formula  symmetry  system  method  remark  result  measured
TlVO$_{3}$(010)  Pbcm, #57  t$_{film}$ = 21.9 Å  HSEsol  -  ionization potential (IP) 7.77 eV  -
CoAgCu  I4mm  (110) surface, 7.4 Å film  EAM (force field)  -  surface energy σ 1.34 J/m2  -
InGa$_{2}$P$_{3}$  I$\bar{4}$m2, #119  Pb substitutional on In (Pb$_{\mathrm{In}}$), sublattice concentration 1/5  DFT (PBEsol)  doubtful: the moment doesn't fit the electron count, so bands are partly filled on this k-mesh  theoretical largest E$_{g}$ near the Fermi energy 0.752 eV; theoretical E$_{LUMO}$ − E$_{HOMO}$ 0.000 eV  -
In$_{2}$GaAlP$_{4}$(11$\bar{2}$0)  P3m1, #156  t$_{film}$ = 10.1 Å  DFT (PBE)  -  ionization potential (IP) 5.41 eV  -
L10 NiFe(110)  P4/mmm, #123  t$_{film}$ = 3.5 Å  DFT (r2SCAN)  -  magnetic moment 1.89 μ_B/atom  -
Mg$_{6}$GaSb  Pmm2, #25  Sn substitutional on Sb (Sn$_{\mathrm{Sb}}$), sublattice concentration 1/4  DFT (PBE)  doubtful: it includes the strain energy of another functional's geometry  ΔE$_{sub}$ 0.09 eV  -
CaZrGa$_{2}$Pb$_{2}$(010)  Amm2, #38  t$_{film}$ = 8.7 Å  DFT (PBE)  -  nearest-neighbor distance averaged over all atoms 2.899 Å; slab thickness d between the centres of the outermost atoms 7.905 Å; minimum nearest-neighbour distance 2.637 Å  -
CdHgTe2  -  (11-20) film, about 9 Å thick ({110} on the underlying cubic axes), with S for the outermost Te  BLYP  -  theoretical bandgap 0.69 eV  -
Ge$_{2}$NBr  Pmn2$_{1}$, #31  freestanding sheet, 2 ML  PBE0@PBE  -  electron affinity (EA) 3.98 eV  -
MnP-type PtGe  -  -  optB86b-vdW  -  theoretical bandgap 0.00 eV  band gap = 0 eV (a metal, no gap)
MnFe$_{3}$(11$\bar{2}$0)  P$\bar{6}$m2, #187  t$_{film}$ = 6.1 Å  DFT (PBEsol)  doubtful  DOS near E$_{F}$ (about ±0.2 eV) 2.054 states/eV per atom  -
ordered BeI$_{0.5}$Br$_{1.5}$  Cm, #8  -  PBE+D3(BJ)  -  bulk modulus 10 GPa  -
β-Sn$_{3}$N$_{4}$  -  -  PBE+D3(BJ)  -  lowest optical phonon frequency at Γ (imaginary shown as negative) -97.30 1/cm  -
GaIn$_{2}$NAs$_{2}$(100)  I$\bar{4}$m2, #119  t$_{film}$ = 4.0 Å  SevenNet-l3i5 (machine-learned potential)  -  surface energy σ 0.42 J/m2  -
ordered Mo$_{0.5}$W$_{0.5}$S$_{2}$  Cm, #8  freestanding sheet, number of layers: 1  DFT-LDA  -  theoretical bandgap 1.78 eV  Mo0.5W0.5S2 (alloy, P63/mmc): optical gap = 1.87 eV (1 layer, reflectance contrast at room temperature)
AlIn3Sb3N  R3m  -  rev-vdW-DF2  -  theoretical bandgap 0.00 eV  -
WS$_{2}$  -  freestanding sheet  WC  -  theoretical largest E$_{g}$ near the Fermi energy 1.806 eV; theoretical E$_{LUMO}$ − E$_{HOMO}$ 1.806 eV  -
Li2CdCl4  Fd-3m  -  SCAN  doubtful: it includes the strain energy of another functional's geometry  ΔH$_{f}$ -1.76 eV/atom  -
orthorhombic CaF$_{2}$  -  -  DFT-LDA  -  theoretical bandgap 7.57 eV  CaF2 (Fm-3m): band gap = 12.5 eV
MgZnCd$_{4}$O$_{6}$  Cm, #8  -  WC  doubtful: it includes the strain energy of another functional's geometry  mixing energy relative to Mg$_{5}$ZnO$_{6}$ and ZnCd$_{5}$O$_{6}$ in the P31m structure -6.099 meV/atom  -
MoPt$_{2}$Si$_{3}$  Pmc2$_{1}$, #26  -  DFT (PBEsol)  -  DOS near E$_{F}$ (about ±0.4 eV) 0.205 states/eV per atom  -
Co2GeSi  C2/m  (100) surface, 17.3 Å film  DFT (r2SCAN)  -  vacuum work function 4.50 eV  -
α-quartz SiO$_{2}$  -  -  PBE+D3(BJ)  -  theoretical direct band gap 6.161 eV  SiO2 (P42/mnm): optical gap = 8.75 eV (single crystal, 290 K, optical absorption threshold)
AgCuIn$_{4}$  I422, #97  -  DFT (PBEsol)  without LO-TO splitting  highest-frequency Γ mode without LO–TO splitting 196 1/cm  -